Computed values

HSE06 hybrid DFT run on Sn2Pb3S3Te2 (#8) finished: calculated maximum gap around the Fermi energy = 0.907 eV, calculated energy gap between occupied and unoccupied states = 0.907 eV
r2SCAN meta-GGA run on Ni2Ru4Lu3Y3 (#139) finished: E_form = -0.4 eV per atom
HISS run on NiIr3 (#123), (110)-oriented surface, 7.6 Å film finished: density of electronic states g(E) within roughly 0.2 eV on either side of the Fermi level = 0.974 states/eV per atom
HSE06 hybrid DFT run on Ni2Co2GeSi3 (#42), (110)-oriented surface, 8.8 Å film finished: total magnetic moment per atom = 0.3 μ_B/atom
TASK run on PbAt2 (R-3m), sheet, 3 layers finished: calculated energy gap = 3.0 eV
DFT-LDA run on NaIn2BiI6 (R3), neutral In vacancy (site 1 of 2), 30-atom cell finished: total magnetic moment per cell = 1 μ_B, maximum site-projected spin moment = 0.369 μ_B
HSE06 hybrid DFT run on ScZr2N3 (P-3m1), (10-10) surface, 8.3 Å film finished: calculated energy gap = 0.0 eV
rSCAN run on CaAs2 (Pnma), (010) surface, 9.4 Å film finished: ionization energy = 4.1 eV
HSE06+D3(BJ) run on Ga4Se3S (#187), neutral selenium vacancy (VSe) (site 3 of 3), 48-atom cell finished: calculated maximum gap around the Fermi energy = 1.071 eV, calculated energy gap between occupied and unoccupied states = 1.071 eV
DFT-LDA run on Zn7S4Se3 (Cm), neutral S vacancy (site 4 of 4), 28-atom cell finished: calculated maximum gap around the Fermi energy = 1.621 eV, calculated energy gap between occupied and unoccupied states = 1.621 eV
r2SCAN+rVV10 run on NiCoB (#43), aluminum atom occupying a cobalt lattice site (AlCo), 1 in 8 finished: density of electronic states g(E) within roughly 0.4 eV on either side of the Fermi level = 0.650 states/eV per atom
HSE06 hybrid DFT run on Sn4MgTe5 (#166), (11-20)-oriented surface, 8.8 Å film finished: calculated energy gap = 1.4 eV
HSEsol run on Sr4N2BrI (#166), phosphorus atom occupying a nitrogen lattice site (PN), 1 in 8 finished: calculated maximum gap around the Fermi energy = 2.548 eV, calculated energy gap between occupied and unoccupied states = 2.548 eV
DFT (PBEsol) run on GaInYLa, (110) film, about 8 Å thick, with Pb for the outermost In finished: mean nearest-neighbour distance = 3.141 Å, geometric thickness (center to center of the outermost atoms) = 6.182 Å, substituent–host nearest-neighbor distance in the film = 3.162 Å
DFT (PBEsol) run on AlVF5 (#71), (001)-oriented surface, 11.3 Å film finished: CBM depth below vacuum = 5.1 eV
HSE06 hybrid DFT run on monoclinic trisodium hexafluoroaluminate finished: calculated maximum gap around the Fermi energy = 9.358 eV, calculated energy gap between occupied and unoccupied states = 9.358 eV
rMS-RPBEl run on Cs2PbSbH (P21/m), (010) surface, 13.9 Å film (remark: doubtful: it includes the strain energy of another functional's geometry) finished: surface energy γ = 0.2 J m⁻²
evGW0@r2SCAN run on In2TeSe (#164) finished: calculated min. direct gap = 1.159 eV
r2SCAN meta-GGA run on TlMoOI4 (#5), sheet, 1 layer (remark: not the ground state) finished: total magnetic moment per atom = 0.1 μ_B/atom
r2SCAN-L run on PuH2 (Fm-3m), La substituting for Pu, 1 in 8 (remark: not the ground state; doubtful: it includes the strain energy of another functional's geometry) finished: substitutional energy = -0.6 eV
r2SCAN meta-GGA run on RuZr5 (#12), (100)-oriented surface, 10.2 Å film finished: surface energy γ = 1.6 J m⁻²
TASK run on Fe3Ti2Sb2 (#160), (11-20)-oriented surface, 10.4 Å film finished: ionization energy = 3.7 eV
DFT (PBEsol) run on Cs4RhO4 (C2/m), (010) surface, 6.6 Å film finished: calculated energy gap = 0.6 eV
HSE06 hybrid DFT run on Ti2Nb2In (C2/m) finished: density of electronic states g(E) within roughly 0.2 eV on either side of the Fermi level = 0.785 states/eV per atom
vdW-DF-cx run on Hg3Cd3S5Se (#1), gallium atom occupying a mercury lattice site (GaHg) (site 1 of 3), 1 in 9 (remark: doubtful: it includes the strain energy of another functional's geometry) finished: substitutional energy = -0.5 eV
HSE06 hybrid DFT run on Pt4BaSi4, (100) film, about 13 Å thick (on the ordered crystal's own axes), with Pd for the outermost Pt finished: calculated energy gap = 0.0 eV
DFT-LDA run on Y8P4Se3 (#12), neutral phosphorus vacancy (VP) (site 2 of 3), 30-atom cell, from the pure elements (remark: doubtful: it includes the strain energy of another functional's geometry) finished: E_form = 4.4 eV
HSE06 hybrid DFT run on Au3Sb2 (Ibam) (remark: doubtful: it includes the strain energy of another functional's geometry) finished: E_form = 0.0 eV per atom
DD-RSH-CAM run on Hg2GeTe4 (#82) finished: calculated maximum gap around the Fermi energy = 0.848 eV, calculated energy gap between occupied and unoccupied states = 0.848 eV; vs expt.: band gap = 0.4 eV (polycrystal, Goldsmid-Sharp estimate from the measured Seebeck maximum)
HSE06 hybrid DFT run on Sc7As2Te2 (#44), neutral tellurium vacancy (VTe) (8-fold site), 33-atom cell, from the pure elements (remark: doubtful: it includes the strain energy of another functional's geometry) finished: E_form = 4.0 eV
HSE06+D3 run on Sb2SnTe3Se2 (P1) finished: atomic volume = 37 A^3/atom
HSE06 hybrid DFT run on CdAgKSe2 (#2), sulfur atom occupying a selenium lattice site (SSe), 1 in 12 finished: calculated maximum gap around the Fermi energy = 2.430 eV, calculated energy gap between occupied and unoccupied states = 2.430 eV